DFT results

Compound & Space group & Case & Functional & Remark & Result & lab value \\
\hline
CsAgO & I4/mmm & started as I4/m & PW91 & - & energy relative to the I4/mmm structure 0.00 meV/atom & - \\
LiTaS$_{3}$ & R3c & - & DFT-PBE & doubtful & static dielectric constant 122.5 & - \\
AlTaN$_{2}$O & C2/m & +0.8% biaxial strain in the (001) plane & DFT-PBEsol & - & volume 11.9 Å³ per atom & - \\
InGaNAs & R3m & - & MS2 & doubtful: it includes the strain energy of another functional's geometry & formation energy 0.21 eV per atom & - \\
WSeTe & - & sheet, +1.2% biaxial strain in its plane & DFT (LDA) & doubtful & electron affinity 4.19 eV & - \\
lonsdaleite-type elemental tin & - & - & MACE-MPA-0 (machine-learned potential) & - & shear modulus (Hill average) 15.97 GPa; Young's modulus (Hill average) 42.13 GPa; elastic constant C11 54.26 GPa; elastic constant C12 30.83 GPa; elastic constant C13 24.35 GPa; elastic constant C33 86.84 GPa & Sn (I41/amd): Young's modulus 44.3 GPa (298 K); Sn (tetragonal, I41/amd): shear modulus 20.4 GPa (polycrystal) \\
In$_{3}$Al$_{3}$P$_{3}$Sb$_{2}$As & Aem2 & - & DFT-r2SCAN & - & volume 26.0 Å³ per atom & - \\
Pb$_{2}$ZrSnO$_{6}$ & Pmm2 & - & DFT-PBE & - & calculated band gap 2.18 eV & - \\
ordered Mg$_{0.25}$Cd$_{0.5}$Zn$_{0.25}$O & P3m1 & - & DFT-r2SCAN & - & hole mass (harmonic mean over directions) 0.545 m_e & - \\
PbPdCo$_{2}$O$_{4}$ & P2/m & +1.5% uniaxial strain along [010] & PET-OMat-S (machine-learned potential) & - & volume 11.8 Å³ per atom & - \\
spinel Sc$_{2}$MnSe$_{4}$ & - & -3% uniaxial strain along [001] & DFT-PBEsol & - & largest spin moment on one atom 4.043 μB; energy relative to the unstrained cell 2.379 meV/atom; uniaxial stress, positive in tension -1.007 GPa & unstrained Sc2MnSe4 (Fd-3m): ordered moment 3.57 μB (for Mn, 1.25 K, neutron powder diffraction) \\
4H-carborundum & - & +2.4% biaxial strain in the (0001) plane & DFT-PBE & - & static dielectric constant 10.8 & unstrained SiC (4H, P63mc): static permittivity 9.7 (300 K) \\
CuGa$_{5}$Se$_{8}$ & P-42m & -3.6% uniaxial strain along [110], other dimensions held & PET-MAD-S 1.6 (machine-learned potential) & - & energy relative to the unstrained cell 9.955 meV/atom; uniaxial stress, positive in tension -3.824 GPa & - \\
SnSi$_{5}$Ge$_{6}$ & P3m1 & -3% biaxial strain in the (0001) plane & DFT-PBE & - & calculated band gap 0.00 eV & - \\
TiSi$_{3}$O$_{8}$ & C2/m & +0.75% biaxial strain in the (010) plane & DFT-PBE & - & hole mass (harmonic mean over directions) 1.582 m_e; energy relative to the unstrained cell 1.161 meV/atom; mean in-plane stress, positive in tension 2.952 GPa & - \\
Al$_{6}$P$_{2}$As$_{3}$Sb & Cm & -0.8% uniaxial strain along [001] & DFT-PBE & without LO-TO splitting & highest zone-center phonon frequency 402 cm⁻¹ & - \\
Ca2TiSnO6 & P4/mmm & at 12 GPa & DFT-r2SCAN & - & calculated smallest direct gap 3.062 eV & - \\
PdFe & Pm-3m & - & DFT-PBE & not the ground state & net magnetic moment 1.72 μB per atom & Fe0.5Pd0.5 (alloy, Fm-3m): saturation moment per atom 1.604 μB \\
zeta-diniobium pentoxide & - & +1.6% uniaxial strain along [010] & DFT-r2SCAN & - & hole mass (harmonic mean over directions) 2.669 m_e & - \\
MnTiO3 & R3c & at 2 GPa & BLYP & - & largest spin moment on one atom 4.247 μB & MnTiO3 (R3c) at ambient pressure: ordered moment 3.9 μB (for Mn, 2 K, neutron diffraction) \\
Mn$_{3}$Co$_{2}$RuGe$_{6}$ & Cmmm & - & PET-OMat-S (machine-learned potential) & without LO-TO splitting & highest zone-center phonon frequency 354 cm⁻¹ & - \\
Pd$_{7}$Se$_{2}$ & P2$_{1}$/c & - & DFT (LDA) & - & density of states within about 0.4 eV of the Fermi level 0.561 states/eV per atom & - \\
Ti$_{2}$Rh & I4/mcm & on the lattice of Zr2Rh & revTPSS & - & density of states within about 0.2 eV of the Fermi level 1.572 states/eV per atom & - \\
Cu$_{2}$SbFe$_{3}$O$_{8}$ & R-3m & - & DFT-r2SCAN & - & net magnetic moment 0.00 μB per atom & - \\